compound; symmetry; system; method; remark; computed band gap [eV]; experimental value
(100) Ti₂CuH₂ surface; I4/mmm, No. 139; 7.8 Å thick; r2SCAN; -; 0.0; -
Mg2HfZn3; -; (101) film, about 12 Å thick ({310} on the underlying cubic axes), with Li for the outermost Mg; HSE06; -; 0.0; -
CaAu₂AgZn₂; P3̄m1, No. 164; -; r2SCAN; -; 0.0; -
Sn2CdTe3; Fmmm; -; optB86b-vdW; -; 0.0; -
TaTe2; P-6m2; sheet, 4 layers; LDA; -; 0.0; bulk TaTe2 (C2/m): band gap = 0 eV (metallic, no gap)
LaAu₃Al₃; -; thin (100)-oriented layer, ~9 Å thick, indexed on the ordered crystal's axes, outermost Al replaced by Ga; r2SCAN; -; 0.0; -
Al₂Sn₄O₁₁; P1̄, No. 2; -; rev-vdW-DF2; -; 1.5; -
Zr₃Ni₂Si₄; C2/m, No. 12; -; r2SCAN+rVV10; -; 0.0; -
PdRuF6; R-3; (10-10) surface, 4.3 Å film; r2SCAN; -; 0.0; -
LaAg₂Zn₂; -; thin (100)-oriented layer, ~8 Å thick, indexed on the ordered crystal's axes, outermost Ag replaced by Cu; PBEsol; -; 0.0; -
TaSnSSe₃; Pm, No. 6; ultrathin sheet, 4 ML; HSE06+D3(BJ); -; 0.0; -
V₂RhGa; I4/mmm, No. 139; -; rev-vdW-DF2; -; 0.0; -
Ir2CoAl4; R-3m; (0001) surface, 19.9 Å film; WC; -; 0.0; -
(010) Cu₂HgSiSeTe₃ surface; Cm, No. 8; 8.5 Å thick; HSE06; doubtful: the cells may differ in a second way, such as a distortion that only some of them made, so their differences needn't come from the stated change; 1.6; -
CaPb2SnS4; P2/m; -; r2SCAN0; -; 1.3; -
TaWS₃Te; Cm, No. 8; -; HSE06+D3(BJ); -; 0.0; -